| Formula | Space group | Case | Theory | Remark | Result | experimental value |
|---|---|---|---|---|---|---|
| NdNiSi3 | I4mm | - | SevenNet-0 (machine-learned potential) | - | elastic modulus C44 28.38 GPa; Poisson's ratio (Hill) 0.369; v_L (polycrystal) 5.144 km s⁻¹; polycrystalline transverse sound velocity 2.343 km s⁻¹; θ_D^el 308.7 K | - |
| VAu4 | No. 87 | - | PBEsol+SOC | not the ground state | computed band gap 0.0 eV | - |
| BaSrAsI | No. 160 | - | PET-OMat-S (machine-learned potential) | - | elastic modulus C44 13.28 GPa; Poisson's ratio (Hill) 0.251; v_L (polycrystal) 3.081 km s⁻¹; polycrystalline transverse sound velocity 1.777 km s⁻¹; θ_D^el 172.0 K | - |
| TaMoPt2 | Cmmm | - | MS-B86bl | - | computed band gap 0.0 eV | - |
| BaO | F-43m | - | r2SCAN | - | mean high-frequency relative permittivity 3.542; static refractive index n(0) averaged over directions 1.882; signed birefringence (n_ε − n_ω) 0.000 | BaO (Fm-3m): electronic permittivity 4 (298 K); BaO (rock-salt, Fm-3m): refractive index 1.98 (at 589 nm) |
| RuNi2Cu | No. 187 | -0.5% (11-20) biaxial strain | r2SCAN+rVV10 | - | cell volume per atom 11 A^3/atom | - |
| ScTiFe4 | No. 216 | - | r2SCAN | doubtful | cell volume per atom 14 A^3/atom | - |
| TiCoIrAl | No. 47 | using the TiCoNiAl cell parameters | HISS | - | magnetization M 0.3 μB per atom | - |
| Pd3Ag | No. 25 | - | MS-PBEl | - | N(E) within ~0.2 eV of E_F 1.315 states/eV per atom; mean Fermi velocity ⟨v_F⟩ 2.660 10⁵ m/s | - |
| LaSc2O4I | No. 123 | - | r2SCAN-L | - | harmonic mean of the directional hole effective masses 0.651 mₑ | - |
| LiAlS2 | No. 194 | - | PBEsol | without LO-TO splitting | highest phonon wavenumber at q = 0 (without LO–TO splitting) 660 cm-1 | - |
| CrRh2Sn | No. 139 | uniaxial strain ∥ [110]: -2% | HSE03 | - | computed band gap 0.0 eV | - |
| ScSb3S6 | No. 148 | - | r2SCAN | - | harmonic mean of the directional hole effective masses 0.992 mₑ; max. Γ phonon freq. (computed cell) 381.0 cm-1 | - |
| hexagonal Mg3BN3 | - | - | r2SCAN | - | a-axis lattice constant 3.535 Å; unit-cell parameter c 16.00 Å; crystallographic density D_x 2.411 g/cm^3; mean NN distance 1.739 Å; minimum distance from Mg to any other atom 2.038 Å | a = 3.545, c = 16.035 Å (diffraction), density 2.39 g/cm³ (hexagonal, Mg3BN3(I), low-pressure phase) |
| Cd5SSeTe3 | R3m | +1.6% uniaxial strain along [0001] | r2SCAN | without LO-TO splitting | highest phonon wavenumber at q = 0 (without LO–TO splitting) 266 cm-1 | - |
| CdI2-type NiO2 | - | - | vdW-DF2 | doubtful: it relaxed to a cell whose proportions differ from the given one's by over 8% | lowest Γ-point phonon frequency excluding acoustic modes (imaginary reported as negative) 455.9 cm-1 | - |